Computed values

[PBE] NiB [Pnma, No. 62] (remark: doubtful: it includes the strain energy of another functional's geometry): enthalpy of formation = -0.23 eV atom⁻¹ [observed: NiB (Cmcm): formation enthalpy -46 kJ/mol, or -0.2384 eV/atom (quoted from thermochemical reference data)]
[PBE+U] Rb₃FeCo₂F₉ [P6₃/mmc, No. 194]: enthalpy of formation = -2.70 eV atom⁻¹
[WC] Mg₇SeSTe₅ [Cm, No. 8]: enthalpy of formation = -0.97 eV atom⁻¹
[LDA] Hg2TiSe4 [I-4]: enthalpy of formation = -0.47 eV atom⁻¹
[PET-MAD-S 1.6 (machine-learned potential)] Sc₂NF₂Br [P6̄m2, No. 187]: enthalpy of formation = -2.85 eV atom⁻¹
[MACE-MPA-0 (machine-learned potential)] IrPdSi₂ [Pmc2₁, No. 26]: enthalpy of formation = -0.62 eV atom⁻¹
[r²SCAN] Cd4Hg2SSe5 [P3m1]: enthalpy of formation = -0.57 eV atom⁻¹
[r²SCAN] Sr₂ZrSnO₆ [P4/mmm, No. 123] (remark: doubtful: it includes the strain energy of another functional's geometry): enthalpy of formation = -3.05 eV atom⁻¹
[PET-OMat-S (machine-learned potential)] FePt₂ [P3̄m1, No. 164]: enthalpy of formation = -0.18 eV atom⁻¹
[PET-MAD-S 1.6 (machine-learned potential)] Cd₄MgTe₅ [R3m, No. 160]: enthalpy of formation = -0.68 eV atom⁻¹
[rSCAN] NaAgClBr [R3m]: enthalpy of formation = -1.27 eV atom⁻¹
[WC] AlNbO₄ [P2₁/c, No. 14] (remark: doubtful: it includes the strain energy of another functional's geometry): enthalpy of formation = -2.67 eV atom⁻¹
[PBE] SrHg2CO [P3m1] (remark: doubtful: it includes the strain energy of another functional's geometry): enthalpy of formation = -0.08 eV atom⁻¹
[LDA] LiBiO₃ [R3̄c, No. 167] (remark: doubtful: it includes the strain energy of another functional's geometry): enthalpy of formation = -1.49 eV atom⁻¹
[r²SCAN] KIF₄ [I4/mcm, No. 140]: enthalpy of formation = -2.11 eV atom⁻¹
[SevenNet-0 (machine-learned potential)] Ba₂BiSbS₆ [C2/m, No. 12]: enthalpy of formation = -0.98 eV atom⁻¹